DFT results

At the r2SCAN level, cubic Mn$_4$FeRu$_3$Ni$_4$Ga$_4$ (P-43m) (-0.75% [111] uniaxial strain) shows a lattice constant a of 5.838 Å, a density of 9.116 g/cm³, a mean distance to the nearest neighbour of 2.494 Å, a shortest distance from Ni to its first shell of neighbours of 2.490 Å, a longest distance from Ni to its first shell of neighbours of 2.920 Å and a mean transverse strain of 0.169 %.

According to r2SCAN+D3(BJ), trigonal Zr$_3$SSe$_3$Te$_2$ (P3m1) (biaxial ε$_∥$ = +2.4%, (0001) plane) has a lattice constant a of 3.913 Å, a lattice constant c of 18.80 Å, a density of 5.316 g/cm³, a mean distance to the nearest neighbour of 2.725 Å, a shortest distance from S to its first shell of neighbours of 2.603 Å and a longest distance from S to its first shell of neighbours of 2.603 Å.

At the r2SCAN+D3(BJ) level, trigonal TiSnPtSe$_6$ (P3m1) shows a lattice constant a of 3.706 Å, a lattice constant c of 17.59 Å, a density of 6.631 g/cm³, a mean distance to the nearest neighbour of 2.591 Å, a shortest distance from Ti to its first shell of neighbours of 2.585 Å and a longest distance from Ti to its first shell of neighbours of 2.587 Å.

According to rev-vdW-DF2, MnTe2 (Cmce) (+1.6% biaxial strain in the (001) plane) has a lattice constant a of 3.842 Å, a lattice constant b of 6.549 Å, a lattice constant c of 12.38 Å, a density of 6.613 g/cm³, a mean distance to the nearest neighbour of 2.665 Å and a shortest distance from Mn to its first shell of neighbours of 2.665 Å. In the lab, unstrained MnTe2 (Pa-3) shows a density of 6.15 g/cm³ (from lattice constant).

According to r2SCAN+D3(BJ), C10H12N2 (P21/c) (at 1.5 GPa) has a lattice constant a of 4.854 Å, a lattice constant b of 6.940 Å, a lattice constant c of 11.01 Å, a density of 1.442 g/cm³, a mean distance to the nearest neighbour of 1.094 Å and a shortest distance from H to its first shell of neighbours of 1.013 Å.

According to HSE06, MgCd2Hg2Se5 (I-4m2) (-0.8% biaxial strain in the (001) plane) has a lattice constant a of 4.299 Å, a lattice constant c of 30.87 Å, a density of 6.084 g/cm³, a mean distance to the nearest neighbour of 2.637 Å, a shortest distance from Cd to its first shell of neighbours of 2.656 Å and a longest distance from Cd to its first shell of neighbours of 2.660 Å.

According to r2SCAN, Ru2CuAl6 (C2/m) (+2.4% uniaxial strain along [100]) has a lattice constant a of 9.165 Å, a lattice constant b of 3.117 Å, a lattice constant c of 9.337 Å, a density of 5.675 g/cm³, a mean distance to the nearest neighbour of 2.570 Å and a shortest distance from Al to its first shell of neighbours of 2.552 Å.

According to r2SCAN, KCoBr3 (P63/mmc) (no spin) has a lattice constant a of 7.143 Å, a lattice constant c of 5.998 Å, a density of 4.233 g/cm³ and a mean distance to the nearest neighbour of 2.704 Å.

According to rev-vdW-DF2, tetragonal MgSn$_5$O$_6$ (P4mm) has a lattice constant a of 3.865 Å, a lattice constant c of 14.40 Å, a density of 5.511 g/cm³, a mean distance to the nearest neighbour of 2.178 Å, a shortest distance from Sn to its first shell of neighbours of 2.228 Å and a longest distance from Sn to its first shell of neighbours of 2.267 Å.

According to r2SCAN+rVV10, monoclinic CrMn$_2$I$_6$ (C2/m) (biaxial ε$_∥$ = -0.5%, (001) plane) has a lattice constant a of 7.213 Å, a lattice constant b of 4.033 Å, a lattice constant c of 20.60 Å, a density of 5.120 g/cm³, a mean distance to the nearest neighbour of 2.847 Å and a shortest distance from Mn to its first shell of neighbours of 2.884 Å.

According to r2SCAN, Pd2AuSn4 (R-3m) (at 2.5 GPa) has a lattice constant a of 4.333 Å, a lattice constant c of 27.72 Å, a density of 9.777 g/cm³, a mean distance to the nearest neighbour of 2.734 Å and a mean distance from the Pd site to its 8 nearest neighbours of 2.758 Å.

According to HSE06, BaSr3SeTe3 (Amm2) (+1% biaxial strain in the (010) plane) has a lattice constant a of 4.762 Å, a lattice constant b of 13.36 Å, a lattice constant c of 9.540 Å, a density of 4.716 g/cm³, a mean distance to the nearest neighbour of 3.295 Å and a shortest distance from Ba to its first shell of neighbours of 3.353 Å.

According to r2SCAN, monoclinic Ag$_2$CuIn$_4$ (C2/m) (P = 2 GPa) has a lattice constant a of 12.39 Å, a lattice constant b of 4.319 Å, a lattice constant c of 5.713 Å, a density of 8.511 g/cm³, a mean distance to the nearest neighbour of 2.664 Å and a shortest distance from Cu to its first shell of neighbours of 2.628 Å.

At the r2SCAN+D3(BJ) level, trigonal Sb$_3$Ga$_3$N$_5$As (P3m1) (P = 1 GPa) shows a lattice constant a of 3.236 Å, a lattice constant c of 22.49 Å, a density of 5.857 g/cm³, a mean distance to the nearest neighbour of 2.042 Å, a shortest distance from Ga to its first shell of neighbours of 1.872 Å and a longest distance from Ga to its first shell of neighbours of 1.887 Å.

According to PBEsol, tetragonal Y$_2$MnNi$_4$As$_3$ (P-4m2) has a lattice constant a of 3.929 Å, a lattice constant c of 9.828 Å, a density of 7.577 g/cm³ and a mean distance to the nearest neighbour of 2.456 Å.

At the r2SCAN level, Ta4Zr (I4/m) shows a lattice constant a of 7.555 Å, a lattice constant c of 3.335 Å, a density of 14.22 g/cm³ and a mean distance to the nearest neighbour of 2.878 Å.

According to PBE+U, monoclinic BaFeNO$_5$ (Cm) has a lattice constant a of 5.720 Å, a lattice constant b of 14.61 Å, a lattice constant c of 6.376 Å and a β of the conventional cell of 90.10 °.

At the r2SCAN level, monoclinic In$_6$NPAs$_4$ (Pm) shows a lattice constant a of 5.823 Å, a lattice constant b of 4.159 Å, a lattice constant c of 12.62 Å, a density of 5.615 g/cm³, a mean distance to the nearest neighbour of 2.470 Å and a β of the conventional cell of 90.02 °.

At the r2SCAN level, orthorhombic WMoC (Pca2$_1$) (-1.6% [001] uniaxial strain) shows a lattice constant a of 6.085 Å, a lattice constant b of 4.762 Å, a lattice constant c of 5.131 Å, a density of 13.04 g/cm³, a mean distance to the nearest neighbour of 2.089 Å and a shortest distance from C to its first shell of neighbours of 2.088 Å.

At the r2SCAN level, rhombohedral CaFe$_2$BiO$_6$ (R3) (without spin polarization) shows a lattice constant a of 5.340 Å, a lattice constant c of 12.79 Å, a density of 7.206 g/cm³ and a mean distance to the nearest neighbour of 1.980 Å.

According to r2SCAN, tetragonal Sr$_2$Pt$_4$AgSb$_3$ (P-4m2) has a lattice constant a of 4.659 Å, a lattice constant c of 10.49 Å, a density of 10.42 g/cm³ and a mean distance to the nearest neighbour of 2.804 Å.

At the r2SCAN level, orthorhombic RhNiPt$_2$Al$_4$ (Imm2) (-1.6% [010] uniaxial strain) (remark: doubtful: the k-mesh, or the interpolation on it, may be too coarse) shows a lattice constant a of 5.910 Å, a lattice constant c of 12.45 Å, a shortest distance from Al to its first shell of neighbours of 2.553 Å and a longest distance from Al to its first shell of neighbours of 3.166 Å.

According to r2SCAN, Ca6SnSiO2 (P4/mmm) has a lattice constant a of 6.744 Å, a lattice constant c of 4.763 Å, a density of 3.214 g/cm³ and a mean distance to the nearest neighbour of 2.578 Å.

At the HSE06 level, BaTiAs2O8 (C2/m) shows a lattice constant a of 8.471 Å, a lattice constant b of 5.441 Å, a lattice constant c of 7.841 Å, a density of 4.263 g/cm³, a mean distance to the nearest neighbour of 1.790 Å and a β of the conventional cell of 93.64 °.

According to r2SCAN+rVV10, Nb2MoS2Se4 (P3m1) has a lattice constant a of 3.363 Å, a lattice constant c of 19.70 Å, a density of 5.697 g/cm³ and a mean distance to the nearest neighbour of 2.537 Å.

According to PBEsol, rhombohedral CaLa$_2$MnO$_6$ (R-3) has a lattice constant a of 5.755 Å, a lattice constant c of 13.34 Å, a density of 6.102 g/cm³ and a mean distance to the nearest neighbour of 2.026 Å.

At the r2SCAN level, BaYPt4 (F-43m) shows a lattice constant a of 7.817 Å, a density of 14.00 g/cm³ and a mean distance to the nearest neighbour of 2.916 Å.

At the r2SCAN+rVV10 level, triclinic C$_{14}$H$_{12}$CoN$_2$O$_{10}$ (P-1) (P = 4 GPa) shows a lattice constant a of 4.728 Å, a lattice constant b of 6.061 Å, a lattice constant c of 11.61 Å, a density of 2.279 g/cm³, a mean distance to the nearest neighbour of 1.169 Å and a shortest distance from Co to its first shell of neighbours of 2.060 Å.

According to PBEsol, cubic MnTe (F-43m) (biaxial ε$_∥$ = +1.5%, (111) plane) has a lattice constant a of 6.275 Å, a density of 4.909 g/cm³, a mean distance to the nearest neighbour of 2.711 Å, a shortest distance from Te to its first shell of neighbours of 2.711 Å, a longest distance from Te to its first shell of neighbours of 2.720 Å and a strain normal to the (111) plane of -1.428 %. As measured, unstrained MnTe (hexagonal, P63/mmc) has a density of 6 g/cm³ (298 K). As measured, unstrained MnTe (α, zinc blende, F-43m) has a = 6.338 Å (298 K).

At the r2SCAN level, tetragonal PdCuAsO (P4/nmm) shows a lattice constant a of 3.917 Å, a lattice constant c of 8.605 Å, a density of 6.561 g/cm³ and a mean distance to the nearest neighbour of 2.226 Å.

At the r2SCAN level, orthorhombic IrGe (Pnma) shows a lattice constant a of 5.565 Å, a lattice constant b of 3.581 Å, a lattice constant c of 6.280 Å, a density of 14.06 g/cm³ and a mean distance to the nearest neighbour of 2.478 Å. Experiment gives IrGe (Pnma) a = 5.611, b = 3.49, c = 6.281 Å (diffraction, on the paper's own axes).

At the r2SCAN level, cubic YTiF$_6$ (Fm-3m) shows a lattice constant a of 8.283 Å, a density of 2.931 g/cm³, a mean distance to the nearest neighbour of 1.995 Å, a shortest distance from F to its first shell of neighbours of 1.970 Å and a longest distance from F to its first shell of neighbours of 2.172 Å.